{"compound": "Cd₅TeS₄", "space_group": "I4̄m2", "method": "r²SCAN", "average volume per atom [Å3/atom]": 27.1}
{"compound": "MnRu₄Ga₃", "space_group": "Im3̄m", "method": "r²SCAN", "average volume per atom [Å3/atom]": 13.4}
{"compound": "Ag₂MgSiTe₄", "space_group": "I4̄2m", "method": "r²SCAN", "average volume per atom [Å3/atom]": 31.3}
{"compound": "AgCoS₂", "space_group": "I4̄2d", "method": "r²SCAN", "average volume per atom [Å3/atom]": 19.7}
{"compound": "YIn₁₅Sb₁₆", "space_group": "Cm", "method": "r²SCAN+rVV10", "average volume per atom [Å3/atom]": 35.2}
{"compound": "Al₂Si₂O₇", "space_group": "C2/c", "method": "r²SCAN", "average volume per atom [Å3/atom]": 10.5}
{"compound": "HfFeSi₂", "space_group": "Immm", "method": "r²SCAN", "average volume per atom [Å3/atom]": 14.0}
{"compound": "Ga₈Zr₃₂BN₂₄", "space_group": "P6̄m2", "system": "nonmagnetic calculation", "method": "r²SCAN", "average volume per atom [Å3/atom]": 13.8}
{"compound": "Sb₂Te₂S", "space_group": "R3̄m", "method": "r²SCAN+rVV10", "average volume per atom [Å3/atom]": 30.0}
{"compound": "Hf5ZrC4", "space_group": "C2/m", "method": "r²SCAN", "average volume per atom [Å3/atom]": 15.0}
{"compound": "MgSnAsP", "space_group": "I2₁2₁2₁", "method": "r²SCAN", "average volume per atom [Å3/atom]": 26.3}
{"compound": "Bi₄Te₃S₃", "space_group": "R3m", "method": "HSE06+D3", "average volume per atom [Å3/atom]": 28.3}
{"compound": "Y2C electride", "space_group": "R-3m", "method": "r²SCAN+rVV10", "average volume per atom [Å3/atom]": 22.9, "measured": "volume = 22.71 Å³/atom (diffraction)"}
{"compound": "HfMoTc₂", "space_group": "Fm3̄m", "method": "r²SCAN", "average volume per atom [Å3/atom]": 15.9}
{"compound": "YGaTe₃", "space_group": "Cmc2₁", "method": "rev-vdW-DF2", "average volume per atom [Å3/atom]": 33.9}
{"compound": "pyrochlore Lu₂Sn₂O₇", "method": "HSEsol", "average volume per atom [Å3/atom]": 12.1}
{"compound": "RuRh", "space_group": "P3̄m1", "method": "r²SCAN", "average volume per atom [Å3/atom]": 13.6}
{"compound": "lime (CaO)", "method": "r²SCAN+rVV10", "average volume per atom [Å3/atom]": 13.7, "measured": "volume = 13.91 Å³/atom (diffraction)"}
{"compound": "KFeMo₂O₈", "space_group": "P3̄m1", "method": "r²SCAN+U", "average volume per atom [Å3/atom]": 16.5}
{"compound": "Ca₅In₂As₆", "space_group": "Pbam", "method": "r²SCAN", "average volume per atom [Å3/atom]": 25.4}
{"compound": "Lu₃Pd₄", "space_group": "R3̄", "method": "r²SCAN+rVV10", "average volume per atom [Å3/atom]": 19.0}
{"compound": "NbGeAs", "space_group": "P4/nmm", "method": "PBEsol", "average volume per atom [Å3/atom]": 16.6}
{"compound": "Ba2CoO4", "space_group": "Pnma", "method": "r²SCAN", "average volume per atom [Å3/atom]": 16.8, "measured": "volume = 16.52 Å³/atom (diffraction)"}
{"compound": "Ru₂VIn", "space_group": "P4/mmm", "method": "r²SCAN", "average volume per atom [Å3/atom]": 14.9}
{"compound": "LiTiPtAl", "space_group": "F4̄3m", "method": "r²SCAN+rVV10", "average volume per atom [Å3/atom]": 14.2}
{"compound": "SrMg(CO₃)₂", "space_group": "R3̄c", "method": "r²SCAN", "average volume per atom [Å3/atom]": 11.5}
{"compound": "Y2Bi2O", "space_group": "C2/m", "method": "r²SCAN+rVV10", "average volume per atom [Å3/atom]": 25.5}
{"compound": "RbNa2SbSe4", "space_group": "I-42m", "method": "HSEsol", "average volume per atom [Å3/atom]": 31.4}
{"compound": "La₃₆W₅SeO₇₂", "space_group": "P1̄", "method": "r²SCAN", "average volume per atom [Å3/atom]": 16.0}
{"compound": "AlTe", "space_group": "P6₃/mmc", "method": "r²SCAN+rVV10", "average volume per atom [Å3/atom]": 31.4}
{"compound": "PrAsO₄", "space_group": "I4₁/a", "method": "HSE06", "average volume per atom [Å3/atom]": 12.9}
{"compound": "stannite Ag₂ZnSiS₄", "method": "r²SCAN", "average volume per atom [Å3/atom]": 20.8}